DFT results

At the WC+SOC level, InB2P2Sb (space group P3m1) shows a density of states within about 0.2 eV of the Fermi level of 0.139 states/eV per atom.
According to MS-PBEl, Ni3O4 (space group Cmmm) (-1.5% biaxial strain parallel to (001)) has a density of states within about 0.2 eV of the Fermi level of 0.838 states/eV per atom.
According to DFT-PBEsol, Ag3IrNiPt2 (space group Cm) has a density of states within about 0.2 eV of the Fermi level of 1.129 states/eV per atom, a spin polarisation near the Fermi level of -30.49 % and a largest spin moment on one atom of 0.621 μB.
According to optB86b-vdW, Al3CuPt4 (space group P2/m) has a density of states within about 0.2 eV of the Fermi level of 0.320 states/eV per atom.
According to DFT (r2SCAN), Ge2NbSc2Ti (space group P-4m2) (-1.5% biaxial strain parallel to (001)) has a density of states within about 0.2 eV of the Fermi level of 0.792 states/eV per atom, an energy relative to the unstrained cell of 6.758 meV/atom and a mean in-plane stress, positive in tension of -3.510 GPa.
At the OFR2 level, Al3PdSr (space group I4mm) shows a density of states within about 0.2 eV of the Fermi level of 0.437 states/eV per atom.
According to WC, FeGa5Nb (space group P4/mmm) has a density of states within about 0.2 eV of the Fermi level of 0.505 states/eV per atom.
At the DFT-PBEsol level, CoPd7Si2 (space group I4/mmm) (remark: doubtful) shows a density of states within about 0.2 eV of the Fermi level of 0.650 states/eV per atom and a spin polarisation near the Fermi level of -57.27 %.
According to DFT-PBEsol, C4HfSiTa2 (space group P3m1) (lattice fixed to that of HfTi2SiC4) has a density of states within about 0.2 eV of the Fermi level of 0.186 states/eV per atom.
At the DFT-PBEsol level, FePtRh (space group I4mm) (remark: not the ground state) shows a density of states within about 0.2 eV of the Fermi level of 1.325 states/eV per atom, a mean Fermi velocity of 3.395 10⁵ m/s, a spin polarisation near the Fermi level of 25.99 %, a shear modulus (Hill average) of 111.8 GPa, a Young's modulus (Hill average) of 289.9 GPa and an elastic constant C11 of 433.2 GPa.
According to TASK, Al6CuIrPt (space group P4mm) has a density of states within about 0.2 eV of the Fermi level of 0.336 states/eV per atom.
According to SCC-DFTB (tight binding), bcc metallic silver (P = 7.5 GPa) has a density of states within about 0.2 eV of the Fermi level of 0.336 states/eV per atom and a mean Fermi velocity of 11.73 10⁵ m/s.
According to DFT-PBEsol, Cu2PtAl3 (space group P4/mmm) has a density of states within about 0.2 eV of the Fermi level of 0.251 states/eV per atom.
According to DFT-PBEsol, AgAlCu5Rh (space group Pmm2) has a density of states within about 0.2 eV of the Fermi level of 0.406 states/eV per atom.
At the rVV10 level, FeRh4Sn2Zn (space group P4/mmm) (remark: not the ground state) shows a density of states within about 0.2 eV of the Fermi level of 0.590 states/eV per atom, a spin polarisation near the Fermi level of -54.65 %, a shear modulus (Hill average) of 57.19 GPa, a Young's modulus (Hill average) of 154.0 GPa, an elastic constant C11 of 229.0 GPa and an elastic constant C12 of 120.6 GPa.
At the DFT (r2SCAN) level, Ge4Ni3Y2Zn (space group P-4m2) (P = 4 GPa) shows a density of states within about 0.2 eV of the Fermi level of 0.332 states/eV per atom.
According to vdW-DF-cx, GaRu3 (space group Fm-3m) has a density of states within about 0.2 eV of the Fermi level of 0.945 states/eV per atom, a mean Fermi velocity of 2.229 10⁵ m/s, a spin polarisation near the Fermi level of -14.37 % and a largest spin moment on one atom of 0.904 μB.
At the r²SCAN-L level, FeNiPt2 (space group P4/mmm) ([110]–[001] shear strain: +4.5%) shows a density of states within about 0.2 eV of the Fermi level of 0.773 states/eV per atom, a mean Fermi velocity of 3.546 10⁵ m/s, a spin polarisation near the Fermi level of -55.84 %, a largest spin moment on one atom of 3.228 μB, an energy relative to the unstrained cell of 8.946 meV/atom and a shear stress of 4.797 GPa.
At the DFT (LDA) level, Co5Pd4 (space group I4/mmm) shows a density of states within about 0.2 eV of the Fermi level of 0.965 states/eV per atom, a spin polarisation near the Fermi level of -71.14 % and a largest spin moment on one atom of 1.907 μB.
According to HISS, AsCa2PPbSn (space group P4mm) (+2% biaxial strain parallel to (001)) has a density of states within about 0.2 eV of the Fermi level of 0.206 states/eV per atom, an energy relative to the unstrained cell of 8.013 meV/atom and a mean in-plane stress, positive in tension of 2.229 GPa.
At the TM level, Hf2FeSi (space group Pmmn) shows a density of states within about 0.2 eV of the Fermi level of 0.802 states/eV per atom, a spin polarisation near the Fermi level of -11.50 % and a largest spin moment on one atom of 0.951 μB.
According to optB88-vdW, Rh6SbTa (space group P4/mmm) has a density of states within about 0.2 eV of the Fermi level of 0.616 states/eV per atom.
According to DFT-PBEsol, Nb3Ir (space group Pm-3n) has a density of states within about 0.2 eV of the Fermi level of 0.675 states/eV per atom.
According to TM, B2CRh2Y (space group I4/mmm) (P = 5 GPa) has a density of states within about 0.2 eV of the Fermi level of 0.329 states/eV per atom.
At the DFT-PBEsol level, InTi8 (space group I4/mmm) shows a density of states within about 0.2 eV of the Fermi level of 1.220 states/eV per atom.
According to WC, AlMoNb2 (space group Immm) has a density of states within about 0.2 eV of the Fermi level of 0.847 states/eV per atom and a mean Fermi velocity of 3.010 10⁵ m/s.
At the r²SCAN+D3(BJ) level, NbWMoS6 (space group P3m1) (+3% uniaxial strain along [11-20], other dimensions held) shows a density of states within about 0.2 eV of the Fermi level of 0.301 states/eV per atom, an energy relative to the unstrained cell of 10.73 meV/atom and a uniaxial stress, positive in tension of 6.049 GPa.
In experiments on CoPt (P4/mmm), the ordered moment is 1.7 μB (for Co, on a powder). According to r²SCAN+SOC, L10 CoPt (space group P4/mmm) (+1.12% shear strain between [100] and [001]) has a density of states within about 0.2 eV of the Fermi level of 0.785 states/eV per atom, a largest spin moment on one atom of 2.144 μB and a largest orbital moment on one atom, in size of 0.073 μB.
At the PBEsol+D3 level, Al3Cu2 (space group P-3m1) (-0.8% biaxial strain parallel to (10-10)) shows a density of states within about 0.2 eV of the Fermi level of 0.250 states/eV per atom.
At the DFT-PBEsol level, bcc elemental tin (space group Im-3m) shows a density of states within about 0.2 eV of the Fermi level of 0.572 states/eV per atom, a mean Fermi velocity of 14.95 10⁵ m/s and an energy relative to the diamond structure of 2.88 meV/atom.
According to SCAN+rVV10, 1T-HfTe2 (space group P-3m1) (+2.4% shear strain between [11-20] and [0001]) has a density of states within about 0.2 eV of the Fermi level of 0.201 states/eV per atom and a mean Fermi velocity of 3.902 10⁵ m/s.
According to DFT-PBEsol, Mn7Co (space group I4/mmm) has a density of states within about 0.2 eV of the Fermi level of 1.188 states/eV per atom, a spin polarisation near the Fermi level of 3.78 % and a largest spin moment on one atom of 1.713 μB.